Calculated properties

DFT (PBEsol) gives In7As2Sb5 in R3m a Hill-averaged shear modulus G_H of 20.94 GPa, a Young's modulus (Voigt–Reuss–Hill average) of 54.46 GPa, an elastic stiffness c11 of 76.80 GPa, an elastic stiffness c12 of 32.32 GPa, an elastic stiffness c13 of 26.70 GPa and an elastic stiffness c33 of 83.59 GPa.
MACE-MPA-0 (machine-learned potential) predicts that TiPt3 in I4/mmm has a volume of 15.4 Å³ per atom. When TiPt3 (P-3m1) is measured, the volume is 14.61 Å³/atom (diffraction).
DFT (r2SCAN) gives Ga5AlP6 in Pmm2 a lowest optical phonon frequency at Γ (imaginary shown as negative) of 76.19 cm^-1, a mean high-frequency relative permittivity of 8.996 and a n_∞ (orientational average) of 2.999.
DFT (r2SCAN) predicts that BiLuO3 in R3c has a volume of 15.2 Å³ per atom.